Computed values

BEEF-vdW run on CdBiO2Cl in P21/m finished: mean atomic volume = 21.1 Å³ per atom [measured: volume 18.65 Å³/atom (293 K, diffraction)]
r2SCANh run on TiCl4 in P21/c finished: calculated bandgap energy = 4.56 eV
vdW-DF2 run on NaCl-type LaSb finished: calculated bandgap energy = 0.00 eV [measured: band gap 0 eV (NaCl type, a metal, no gap)]
PBE+U run on half-Heusler ZrCoSb in F-43m finished: vL = 5.50 km/s, transverse sound velocity vt = 3.14 km/s, θ_Debye = 389 K [measured: longitudinal speed of sound 5.54 km/s (give or take 0.39, at room temperature, by ultrasonic pulse-echo, on a polycrystal), transverse speed of sound 3.123 km/s (polycrystal, 96% dense, ultrasonic pulse-echo), Debye temperature 392 K (polycrystal, from elastic constants, from speeds of sound)]
PBE+D3 run on Al2NiY in Cmcm finished: mean atomic volume = 17.2 Å³ per atom
PBE+D3 run on Li2WO4 in R-3 finished: E_f = -2.29 eV per atom [measured: formation enthalpy -1604 kJ/mol (trigonal)]
r2SCAN0 run on α-KHF2 in I4/mcm (remark: the highest of several in any direction) finished: LO phonon frequency at Γ = 1688 cm-1
revPBE run on NaSi3BO8 in P-1 finished: unit-cell edge length a = 6.938 Å, cell length b = 7.377 Å, unit-cell parameter c = 7.608 Å, angle between the b and c axes = 114.45 deg, lattice angle β = 101.16 deg, γ = 106.55 deg [measured: a = 7.839, b = 12.373, c = 6.807 Å (triclinic feldspar, B ordered in T1o, single crystal, 300 K, C-1 setting, single-crystal X-ray diffraction, on the paper's own axes)]
optB86b-vdW run on monoclinic VLaO4 finished: unit-cell edge length a = 6.712 Å, cell length b = 7.278 Å, unit-cell parameter c = 8.384 Å, lattice angle β = 125.79 deg [measured: b = 7.276, c = 6.724 Å (monoclinic monazite, 300 K, P21/n setting, powder XRD, on the paper's own axes)]
GGA-PBEsol run on B4 ZnO finished: E_f = -1.47 eV per atom [measured: formation enthalpy -348 kJ/mol (zincite, 298 K)]
OFR2 run on TaTl3S4 in I-43m finished: E_f = -0.72 eV per atom
r2SCANh run on Li2B4O7 in I41cd finished: E_f = -2.61 eV per atom [measured: formation enthalpy -804 kcal/mol (298 K)]
r2SCAN0 run on rock salt AgBr in Fm-3m finished: bulk elastic modulus = 44 GPa [measured: bulk modulus 40.8 GPa (single crystal, 298 K, from single-crystal elastic constants)]
revTPSS run on yttrium gallium garnet (Ga5Y3O12) finished: mean atomic volume = 11.8 Å³ per atom [measured: volume 11.55 Å³/atom (diffraction)]
vdW-DF3-opt2 run on Pb2KCl5 in P21/c (remark: it relaxed far from the starting structure) finished: calculated bandgap energy = 3.55 eV [measured: band gap 4.79 eV (monoclinic)]
r2SCAN+D3 run on Ti3SiC2 MAX phase finished: magnetic moment per atom = 0.00 Bohr magnetons per atom
revPBE run on ZrSe3 in P21/m finished: unit-cell edge length a = 5.562 Å, cell length b = 3.805 Å, unit-cell parameter c = 12.209 Å, lattice angle β = 90.30 deg [measured: a = 5.411, b = 3.749, c = 9.44 Å (on the paper's own axes)]
vdW-DF-cx run on zircon-type LuVO4 in I41/amd finished: mean atomic volume = 12.8 Å³ per atom [measured: volume 12.80 Å³/atom (298 K, diffraction)]
r²SCAN run on cubic TiBr4 finished: calculated bandgap energy = 3.05 eV
PBE0 run on dhcp La in P63/mmc finished: spin contribution to the La magnetic moment = 0.00 Bohr magnetons
PBE0 run on SbF3 in Ama2 finished: unit-cell edge length a = 7.165 Å, cell length b = 7.725 Å, unit-cell parameter c = 5.153 Å [measured: a = 7.26, b = 7.46, c = 4.95 Å (diffraction, on the paper's own axes)]
OFR2 run on schreibersite (Fe3P) finished: spin contribution to the Fe magnetic moment = 2.28 Bohr magnetons [measured: ordered moment 1.25 μB (for Fe, neutron diffraction)]
B3LYP run on millerite (NiS) in R3m finished: E_f = -0.49 eV per atom [measured: formation enthalpy -82 kJ/mol (millerite, 298.15 K)]
vdW-DF3-opt2 run on bcc V finished: spin contribution to the V magnetic moment = 0.00 Bohr magnetons
HSE06+D3 run on alpha-MgH2 finished: calculated minimum direct energy gap = 5.93 eV
vdW-DF-cx run on C15 Ru2La in Fd-3m finished: E_f = -0.09 eV per atom
BEEF-vdW run on MgBaF4 in Cmc21 finished: calculated bandgap energy = 7.00 eV [measured: optical gap 9.5 eV (absorption onset from transmission and excitation spectra)]
PBE0 run on ZnTm2BaO5 in Pnma finished: mean atomic volume = 13.3 Å³ per atom [measured: volume 13.57 Å³/atom (diffraction)]
PBE+D3 run on gahnite (Al2ZnO4) (remark: without LO-TO splitting) finished: highest optical phonon frequency at Γ = 755 cm-1 [measured: highest zone-centre phonon 758 cm⁻¹ (single crystal, Raman)]
OFR2 run on D022 Ni3V in I4/mmm finished: magnetic moment per atom = 0.00 Bohr magnetons per atom
revTPSS run on Cs2AgVS4 in Fddd finished: unit-cell edge length a = 5.797 Å, cell length b = 14.226 Å, unit-cell parameter c = 24.630 Å [measured: a = 5.846, b = 13.943, c = 24.241 Å (on the paper's own axes)]
r2SCAN+rVV10 run on orthorhombic PdS2 in Pbca finished: mean atomic volume = 19.1 Å³ per atom [measured: volume 18.99 Å³/atom (diffraction)]